Compound, Space group, Functional, "Bandgap (r2SCAN, SOC not included) [eV]", measured
CsAgPbF₆, P312, r²SCAN, 1.66, -
C₃₅H₃₃NO₄S, P1, r²SCAN, 2.95, -
Li₂Zr₂CoIrSn₂, P4̄m2, r²SCAN, 1.03, -
SrCa2Cl6, P-31m, r²SCAN, 6.18, -
LaAcS4, Cm, r²SCAN, 2.33, -
alpha-platinum(IV) iodide, -, r²SCAN, 0.85, -
C₁₄H₉F₃N₄O, P1̄, r²SCAN, 2.59, -
C14H13AgClN5O4, P21/m, r²SCAN, 1.72, -
cerium(IV) silicate (CeSiO₄), I4₁/amd, r²SCAN, 1.85, -
BaHgBr₄, I4₁/a, r²SCAN, 2.79, -
Ba₂CaZn₃F₁₂, R3̄m, r²SCAN, 5.10, -
Na₄OBr₂, I4/mmm, r²SCAN, 2.68, -
Na₅CaBr₇, Cmcm, r²SCAN, 4.80, -
RaHfS₃, Pm3̄m, r²SCAN, 1.08, -
Ba₂WS₅, I4mm, r²SCAN, 0.67, -
BaPtSeO₆, P312, r²SCAN, 2.54, -
CsNbB₂O₆, Pmn2₁, r²SCAN, 3.81, -
Na3MnH8, I-42m, r²SCAN, 1.82, -
monoclinic lanthanum tantalate, -, r²SCAN, 3.97, -
RbBeAs, C2/m, r²SCAN, 2.01, -
Ac₂SbH₃, C2/m, r²SCAN, 1.23, -
Sr2CuGaO3S, P4/nmm, r²SCAN, 1.19, "band gap 2.43 eV (powder, diffuse reflectance)"
MgAlON, Pca2₁, r²SCAN, 3.57, -
LiAuBr4, P21/c, r²SCAN, 1.13, -